Simulation summary

wurtzite AlN (space group P63mc), +1.5% biaxial strain in the (0001) plane | PBEsol (remark: without LO-TO splitting) | maximum zone-center phonon frequency (no LO-TO splitting): 704 cm^-1; vs observed: AlN (F-43m): highest zone-centre phonon = 646 cm⁻¹ (film, infrared spectroscopic ellipsometry)
ordered CsI0.5Br0.5 (space group R-3m, no. 166) | r2SCAN (remark: without LO-TO splitting) | maximum zone-center phonon frequency (no LO-TO splitting): 72 cm^-1
Ca4PBiO (space group I4mm, no. 107) | PET-MAD-S 1.6 (machine-learned potential) (remark: without LO-TO splitting) | maximum zone-center phonon frequency (no LO-TO splitting): 385 cm^-1
FeCoPdNi (space group Pmmm, no. 47) | PET-OMat-S (machine-learned potential) (remark: without LO-TO splitting) | maximum zone-center phonon frequency (no LO-TO splitting): 255 cm^-1
ordered In0.5Ga0.5S (space group P-6m2, no. 187), +1.5% (0001) biaxial strain | optB88-vdW (remark: without LO-TO splitting) | maximum zone-center phonon frequency (no LO-TO splitting): 307 cm^-1
Ti4CN3 (space group Pm-3m, no. 221), at 10 gigapascals | r2SCAN (remark: without LO-TO splitting) | maximum zone-center phonon frequency (no LO-TO splitting): 647 cm^-1
GeSi2 (space group I-4m2), +2% uniaxial strain along [001], other dimensions held | GFN1-xTB (tight binding) (remark: without LO-TO splitting) | maximum zone-center phonon frequency (no LO-TO splitting): 416 cm^-1
ordered Ta0.5Nb0.5N (space group Imm2, no. 44) | PBEsol (remark: without LO-TO splitting) | maximum zone-center phonon frequency (no LO-TO splitting): 598 cm^-1
Pb3Si (space group P3m1, no. 156) | PBE (remark: without LO-TO splitting) | maximum zone-center phonon frequency (no LO-TO splitting): 245 cm^-1
Pt3CoAl4 (space group R3, no. 146) | PET-OMat-S (machine-learned potential) (remark: without LO-TO splitting) | maximum zone-center phonon frequency (no LO-TO splitting): 360 cm^-1
LaLuCO (space group R3m, no. 160), uniaxial strain ε = +1.5% along [0001] | PBEsol (remark: without LO-TO splitting) | maximum zone-center phonon frequency (no LO-TO splitting): 540 cm^-1
GaBP2 (space group P-4m2) | SevenNet-l3i5 (machine-learned potential) (remark: without LO-TO splitting) | maximum zone-center phonon frequency (no LO-TO splitting): 687 cm^-1
B2 AuZn (space group Pm-3m), at 8 GPa | PBEsol (remark: without LO-TO splitting) | maximum zone-center phonon frequency (no LO-TO splitting): 167 cm^-1
In2AlAs2Sb (space group P3m1, no. 156), at 1 gigapascals | PET-MAD-S 1.6 (machine-learned potential) (remark: without LO-TO splitting) | maximum zone-center phonon frequency (no LO-TO splitting): 327 cm^-1
LaLuAl2O6 (space group P4/mmm, no. 123) | SevenNet-l3i5 (machine-learned potential) (remark: without LO-TO splitting) | maximum zone-center phonon frequency (no LO-TO splitting): 767 cm^-1
TaTe4 (tantalum tetratelluride) (space group P4/mcc, no. 124) | PBEsol (remark: without LO-TO splitting) | maximum zone-center phonon frequency (no LO-TO splitting): 181 cm^-1
zinc blende cadmium selenide, at 8 gigapascals | Stillinger-Weber (force field) (remark: without LO-TO splitting) | maximum zone-center phonon frequency (no LO-TO splitting): 289 cm^-1; vs observed: CdSe (zincblende, F-43m) at ambient pressure: zone-centre TO phonon = 169 cm⁻¹ (300 K)
Ba2LaTaO6 (space group R-3, no. 148), +4.5% (0001) biaxial strain | r2SCAN (remark: without LO-TO splitting) | maximum zone-center phonon frequency (no LO-TO splitting): 733 cm^-1
CaInAs (space group P-62m, no. 189) | PET-OMAD-S (machine-learned potential) (remark: without LO-TO splitting) | maximum zone-center phonon frequency (no LO-TO splitting): 247 cm^-1
Pt2LiZn (space group P4/mmm, no. 123) | r2SCAN (remark: without LO-TO splitting) | maximum zone-center phonon frequency (no LO-TO splitting): 458 cm^-1
GaY3N4 (space group P-43m, no. 215) | revPBE (remark: without LO-TO splitting) | maximum zone-center phonon frequency (no LO-TO splitting): 555 cm^-1
6H-barium titanium oxide, uniaxial strain ε = +1% along [1-100] | PET-MAD-S 1.6 (machine-learned potential) (remark: without LO-TO splitting) | maximum zone-center phonon frequency (no LO-TO splitting): 772 cm^-1; vs observed: unstrained BaTiO3 (tetragonal perovskite, P4mm): highest zone-centre phonon = 520 cm⁻¹ (powder, 300 K, Raman spectroscopy)
In2Se (indium(I) selenide) (space group I4/mmm, no. 139), lattice fixed to that of Ag2Se | PBEsol (remark: without LO-TO splitting) | maximum zone-center phonon frequency (no LO-TO splitting): 192 cm^-1
ordered Ge0.25Si0.75 (space group R3m, no. 160), -1.5% (0001) biaxial strain | SevenNet-l3i5 (machine-learned potential) (remark: without LO-TO splitting) | maximum zone-center phonon frequency (no LO-TO splitting): 450 cm^-1; vs observed: Ge0.25Si0.75 (diamond-type random alloy, Fd-3m): highest zone-centre phonon = 502 cm⁻¹ (film, 300 K, Raman scattering)